TlMgEr [P-62m] was studied in DFT (r2SCAN), where its formation energy equals -0.41 eV per atom.
MgCd2O3 [Cmc21] was studied in DFT (r2SCAN), where its formation energy equals -1.74 eV per atom.
Cd2MnSnO6 [R3] was studied in DFT (r2SCAN), where its formation energy equals -1.68 eV per atom.
Fe₆Ge₅ [C2/m] was studied in DFT (r2SCAN), where its formation energy equals 0.05 eV per atom.
Within DFT (r2SCAN), Pd₃Mg₂Sc₃ [P4mm] is found to have a formation energy of -0.66 eV per atom.
AlSc₃B₄ [Pmmm] was studied in DFT (r2SCAN), where its formation energy equals -0.76 eV per atom.
Within DFT (r2SCAN), SrTl₂Se₂ [R-3m] is found to have a formation energy of -1.22 eV per atom.
Within r²SCAN+U, BiCoO(AsO4) [P-1] is found to have a formation energy of -1.48 eV per atom.
Sm₂O₂Se [P-3m1] was studied in HSE06+D3, where its formation energy equals -3.33 eV per atom.
Y₃Te₂Se₂ [C2/m] was studied in DFT (r2SCAN), where its formation energy equals -1.92 eV per atom.
LiLa(CN2)2 [P21/m] was studied in DFT (r2SCAN), where its formation energy equals -0.88 eV per atom.
Within r²SCAN+rVV10, ScTlSe₂ [R-3m] is found to have a formation energy of -1.46 eV per atom.
Within DFT (r2SCAN), Th5Ge4Se [Immm] is found to have a formation energy of -1.13 eV per atom.
Within r²SCAN+rVV10, CaGe₂O₅ [P-1] is found to have a formation energy of -2.35 eV per atom.
Within DFT (r2SCAN), Al₃FeSr₂O₈ [P2₁] is found to have a formation energy of -3.00 eV per atom.
Cu2ZnSnS4 [I-4] was studied in r²SCAN+rVV10, where its formation energy equals -0.57 eV per atom. In the lab, Cu2ZnSnS4 (I-4) shows a formation enthalpy of -467.6 kJ/mol.
Within DFT (r2SCAN), Pt₈Ru [I4/mmm] is found to have a formation energy of -0.01 eV per atom.
FeB-type hafnium monosilicide was studied in DFT (r2SCAN), where its formation energy equals -0.86 eV per atom. Experimentally, HfSi (Pnma) has a formation enthalpy of -34 kcal/mol (298 K, listed as formation energy).
Ca2Rh3Si5 [C2/c] was studied in DFT (r2SCAN), where its formation energy equals -0.84 eV per atom.
Within DFT (r2SCAN), InY₄Se₃ [I4/mmm] is found to have a formation energy of -1.68 eV per atom.
Within DFT (r2SCAN), In₃Mg₂Y [Immm] is found to have a formation energy of -0.27 eV per atom.
V₃Ti₄ [R-3m] was studied in DFT-PBEsol, where its formation energy equals 0.11 eV per atom.
Within hybrid DFT (HSE06), tetragonal tungstic oxide [P4/nmm] is found to have a formation energy of -2.12 eV per atom. When WO3 (yellow, P21/c) is measured, the formation enthalpy is -200.8 kcal/mol (298 K).
Within DFT (r2SCAN), V₆O₁₁ [P-1] is found to have a formation energy of -2.66 eV per atom. In experiments on it, the formation enthalpy is -4096.8 kJ/mol (298 K).